Simulation summary

A-type Pr₂O₃, -4.5% axial strain in the [11̄00] direction; PBE; atomic volume: 15.3 Å³ per atom [observed: unstrained Pr2O3 (P321): volume 15.40 Å³/atom (diffraction)]
CdPtH6 [R-3], at 1.5 GPa; LDA; atomic volume: 8.3 Å³ per atom
zirconium nickel silicide (ZrNi₆Si₆) [P6/mmm, no. 191], -0.75% axial strain in the [0001] direction; r2SCAN; atomic volume: 12.1 Å³ per atom
lead zinc hydride (Pb₂ZnH₆) [I4/mmm, no. 139]; PET-MAD-S 1.6 (machine-learned potential); atomic volume: 11.4 Å³ per atom
CsH₂SbO₄ [P2₁, no. 4], biaxially strained by -0.75% in the (001) plane; PBE; atomic volume: 18.4 Å³ per atom
MgCaZnO3 [P3m1]; MACE-MPA-0 (machine-learned potential); atomic volume: 14.1 Å³ per atom
Pb2SSe [R-3m], at 4.5 GPa; PBE; atomic volume: 26.4 Å³ per atom
ruthenium iridium nickel silicide (RuIr₃Ni₂Si₃) [P3m1, no. 156]; r2SCAN; atomic volume: 14.2 Å³ per atom
hexagonal WO3 [P6/mmm]; LAK; atomic volume: 15.2 Å³ per atom [observed: volume 14.99 Å³/atom (diffraction)]
Ba₂AsTaO₆ [Pmm2, no. 25]; MACE-MPA-0 (machine-learned potential); atomic volume: 15.2 Å³ per atom
calcium zinc platinum fluoride (CaZnPt₂F₁₂) [P1̄, no. 2]; PET-MAD-S 1.6 (machine-learned potential); atomic volume: 13.3 Å³ per atom
PdAu6AgIn2 [P3m1], at 4 GPa; SevenNet-l3i5 (machine-learned potential); atomic volume: 20.0 Å³ per atom
InGaAsSb [P3m1, no. 156]; SevenNet-l3i5 (machine-learned potential); atomic volume: 30.2 Å³ per atom
Hf₅P₅O₂ [C2/m, no. 12]; PBE; atomic volume: 16.7 Å³ per atom
niobium tungsten sulfide (NbWS₄) [P6̄m2, no. 187], biaxially strained by +1.6% in the (0001) plane; GFN1-xTB (tight binding); atomic volume: 17.3 Å³ per atom
tantalum niobium phosphide (TaNbP₂) [P1, no. 1]; PBEsol; atomic volume: 15.5 Å³ per atom